DFT results

MACE-MPA-0 (machine-learned potential) gives IrPtCo2Ni4Si8 (Cm) a volume of 13 Å³ per atom.
PBEsol predicts that AgInW₂O₈ (P2/c, no. 13) has a volume of 12 Å³ per atom. Experiment gives it a volume of 12.95 Å³/atom (diffraction).
MACE-MPA-0+D3(BJ) (machine-learned potential) gives Hf₂Sn₂Se₃S₅ (Cm, no. 8) a volume of 23 Å³ per atom.
PBEsol predicts that Pd2GeSi (Pmc21) has a volume of 15 Å³ per atom.
PET-MAD-S 1.6 (machine-learned potential) gives SnGe4Se2Te3 (Cm) a volume of 27 Å³ per atom.
PBEsol predicts that PbSnCl₄ (R-3m, no. 166) has a volume of 27 Å³ per atom.
CHGNet 0.3.0 (machine-learned potential) gives fcc Ti a volume of 17 Å³ per atom. When Ti (P63/mmc) is measured, the volume is 17.66 Å³/atom (diffraction).
MACE-MPA-0 (machine-learned potential) gives Si₄C₃Sn (Cm, no. 8) a volume of 14 Å³ per atom.
PBE+D3 predicts that CuAu-ordered Ga₂AsP has a volume of 22 Å³ per atom.
optB86b-vdW gives CdBiO₂Cl (P2₁/m, no. 11) a volume of 19 Å³ per atom. Experimentally, CdBiO2Cl (P21/m) has a volume of 18.65 Å³/atom (293 K, diffraction).
PBEsol gives SnSi₂O₆ (C2, no. 5) a volume of 14 Å³ per atom.
LDA gives zinc-blende GaAs (F-43m) a volume of 23 Å³ per atom. In the lab, it shows a volume of 22.59 Å³/atom (diffraction).
PBEsol predicts that Ba3SrTa2O9 (P-3m1) has a volume of 15 Å³ per atom. Experiment gives Ba3SrTa2O9 (P63/mmc) a volume of 16.34 Å³/atom (diffraction).
PBEsol gives Cd₂TeS (Cm, no. 8) a volume of 29 Å³ per atom.
PET-OMat-S (machine-learned potential) predicts that Hf₂MoWFe₈ (P3m1, no. 156) has a volume of 13 Å³ per atom.
MACE-MPA-0 (machine-learned potential) predicts that CoAu (P4/mmm, no. 123) has a volume of 15 Å³ per atom.